With LDA (VWN), we obtain for trigonal Sc2InN3 [No. 164] a calculated smallest direct gap of 2.015 eV.
Calculations on monoclinic Co8Si3Ge [No. 6] (spin polarisation off) with DFT (PBEsol) yield a lattice constant a of 4.840 Å, a lattice constant b of 3.686 Å, a lattice constant c of 7.027 Å, a density of 8.323 g/cm³ and a mean distance to the nearest neighbour of 2.294 Å.
As measured, GeBi4Te7 (P-3m1) has a formation enthalpy of -191 kJ/mol (quantitative DTA). With DFT (LDA), we obtain for GeBi4Te7 [P-3m1] (remark: doubtful: it includes the strain energy of another functional's geometry) an energy of formation of -0.2 eV/atom.
Calculations on L10 FeNi [No. 123] (-3% strain along the [110] axis, no transverse cell relaxation) with PET-OMat-S (machine-learned potential) (remark: without LO-TO splitting) yield a top optical phonon of 300 cm-1.
With DFT (PBEsol), we obtain for cubic Li2PdIn [No. 216] (uniaxial [111] strain of +1%) a calculated band gap of 0.0 eV.
With DFT (PBE), we obtain for tetragonal Eu2ZnSe3 [No. 139] a lattice constant a of 4.171 Å, a lattice constant c of 18.43 Å, a density of 6.281 g/cm³ and a mean distance to the nearest neighbour of 2.951 Å.
Calculations on tetragonal Li2HfWO6 [No. 83] with DFT (PBEsol) yield a volume of 11 Å³/atom.
Calculations on SbInNi2O6 [R3] (+3% biaxial strain in the (0001) plane) with DFT (PBE) yield a net moment of 0.0 μB/atom.
With DFT (r2SCAN), we obtain for L12 TiPd3 (remark: doubtful) a density of states within about 0.2 eV of the Fermi level of 0.320 states/eV per atom.
Calculations on monoclinic TaW2Mo [No. 10] ((001) biaxial strain, ε∥ = +2.25%, ε⊥ = 0) with DFT (PBE) yield a density of states within about 0.2 eV of the Fermi level of 0.403 states/eV per atom and a mean Fermi velocity of 7.150 10⁵ m/s.
With PBE+rVV10L, we obtain for hexagonal Ge5Sn [No. 189] (remark: doubtful: it includes the strain energy of another functional's geometry) an energy of formation of 0.0 eV/atom.
Calculations on tetragonal Mg2ScPO2 [No. 139] (under 8 GPa) with DFT (PBEsol) yield a density of states within about 0.2 eV of the Fermi level of 0.018 states/eV per atom.
With DFT (PBE), we obtain for monoclinic Y2GeSnO7 [No. 8] ((010) biaxial strain, ε = -2.25%) a longest distance from Ge to its first shell of neighbours of 1.817 Å and a strain normal to the (010) plane of 2.628 %.
With DFT (PBEsol), we obtain for PtPdGeSi [Pmn21] (+2% uniaxial strain along [001]) a lattice constant a of 3.534 Å, a lattice constant b of 5.675 Å, a lattice constant c of 6.170 Å, a density of 10.79 g/cm³, a mean distance to the nearest neighbour of 2.450 Å and a shortest distance from Pd to its first shell of neighbours of 2.480 Å.
Calculations on Au2Sb [P4/nmm] (on the lattice of Zn2Sb) with DFT (PBEsol) yield a mean distance to the nearest neighbour of 2.734 Å and a mean distance from the Au site to its first shell of neighbours of 2.867 Å.
With DFT (PBEsol), we obtain for RuFe2Pt [P4/mmm] (-0.5% biaxial strain in the (001) plane) a strain normal to the (001) plane of 0.573 %.
Calculations on orthorhombic GeSiO4 [No. 65] with DFT (PBE) (remark: doubtful: it includes the strain energy of another functional's geometry) yield an energy of formation of -2.1 eV/atom.
With PBE+D3(BJ), we obtain for rhombohedral InGaSSe [No. 160] (uniaxial [11-20] strain of -3%) a lowest optical phonon at the zone centre (negative if imaginary) of 47.42 cm⁻¹.
Calculations on tetragonal RuNiCu2 [No. 123] with DFT (LDA) yield a net moment of 0.4 μB/atom.
Measurements on Si0.5Ge0.5 (alloy, amorphous) find an optical gap of 1.43 eV (film, hydrogenated a-Si,Ge:H, about 50 at.% Ge, magnetron sputtered, Tauc plot). With SCAN, we obtain for SiGe [Imm2] a calculated band gap of 0.3 eV.
Calculations on hexagonal MoWS4 [No. 187] ((0001) biaxial strain, ε = +2%) with GFN1-xTB (tight binding) (remark: doubtful: it relaxed to a cell whose proportions differ from the given one's by over 8%) yield a lowest optical phonon at the zone centre (negative if imaginary) of 21.86 cm⁻¹.
Calculations on rhombohedral GeSi4C5 [No. 160] with PET-OMAD-S (machine-learned potential) yield a volume of 11 Å³/atom.
Calculations on tetragonal Rb2SnPbI6 [No. 123] with PET-MAD-S 1.6 (machine-learned potential) yield an energy of formation of -1.2 eV/atom.
Calculations on trigonal Ga3N2As [No. 156] ((0001) biaxial strain, ε = -1%) with DFT (r2SCAN) yield a volume of 15 Å³/atom.
With revPBE, we obtain for tetragonal Hf2Si2PI [No. 99] a volume of 21 Å³/atom.
Calculations on hexagonal LiAuTe [No. 194] with PBE+D3(BJ) (remark: doubtful: it relaxed to a cell whose proportions differ from the given one's by over 8%) yield a volume of 22 Å³/atom.
With MACE-MPA-0 (machine-learned potential), we obtain for monoclinic TiNbAl6 [No. 12] a lowest optical phonon at the zone centre (negative if imaginary) of 166.4 cm⁻¹.
Calculations on monoclinic Ge2BiSbSe5 [No. 8] with DFT (PBE) (remark: doubtful: it includes the strain energy of another functional's geometry) yield an energy of formation of -0.2 eV/atom.
With DFT (PBE), we obtain for trigonal CdZn5S5Se [No. 156] ((11-20) biaxial strain, ε = -2%) a calculated smallest direct gap of 1.243 eV.
With DFT (PBE), we obtain for hexagonal close-packed aluminum ((0001) biaxial strain, ε = -1%) a lowest optical phonon at the zone centre (negative if imaginary) of 130.7 cm⁻¹.
Calculations on tetragonal Ba2SeS [No. 123] ((001) biaxial strain, ε = +3.6%) with B3PW91 yield a calculated band gap of 3.4 eV.
With DFT (PBE), we obtain for orthorhombic W4Ag [No. 69] ((001) biaxial strain, ε∥ = +2.4%, ε⊥ = 0) a mean distance to the nearest neighbour of 2.752 Å, a shortest distance from Ag to its first shell of neighbours of 2.810 Å and a longest distance from Ag to its first shell of neighbours of 3.354 Å.